Computed values

crystal, symmetry, functional, result, experiment
orthorhombic CaAg6P, Cmcm, r2SCAN, mean atomic volume 18.5 Å3/atom, -
rhombohedral BiBrF2, R3m, vdW-DF-cx, net spin moment 0.00 μB/atom, -
cubic MgMoPt, F-43m, r2SCAN, solar absorption efficiency of a flat surface 38 %; localised surface plasmon Q factor (−ε1/ε2) for 633 nm light 0.42; power reflection coefficient at 633 nm 69 %; daylight transmittance at a film thickness of 10 nm 18 %, -
NbS3-I, P-1, r2SCAN+rVV10, calculated band gap 0.47 eV, band gap = 1.0 eV (photoconduction edge)
CsRbAu2, R-3m, r2SCAN+rVV10, mean atomic volume 42.6 Å3/atom, -
LiGaSnSe4, I-4, DD-r2SCANH with spin-orbit coupling, DD-r²SCANH Eg(min. direct) − Eg(fundamental) 0.00 eV, -
tetragonal CaCdGe, P4/nmm, PBE, mean atomic volume 24.3 Å3/atom, -
tetragonal Nb4CoP, P4/mcc, r2SCAN, net spin moment 0.00 μB/atom, -
Sb2SiO5, C2/c, r2SCAN, net spin moment 0.00 μB/atom, -
orthorhombic Cs2Cd3Te4, Ibam, r2SCAN, net spin moment 0.00 μB/atom, -
hexagonal Na2InSn, P-6m2, "r2SCAN+rVV10, from the optical spectrum", plasma frequency of the conduction electrons 2.12 eV, -
BaZrCl6, R-3, r2SCAN+rVV10, highest zone-centre vibrational wavenumber excluding the longitudinal-optical (LO) shift 329 cm-1; Raman shift of the strongest line from 120 to 400 cm⁻¹ 169 cm-1; scattering efficiency S of the strongest band at Raman shifts from 120 to 400 cm⁻¹ 208.1 10⁻⁹ per cm and steradian; differential Raman cross-section per unit volume summed over all non-LO lines between 120 and 400 cm⁻¹ 450.8 10⁻⁹ per cm and steradian; fraction of the full spectrum's integrated Raman intensity due to the strongest line from 120 to 400 cm⁻¹ 43 %, -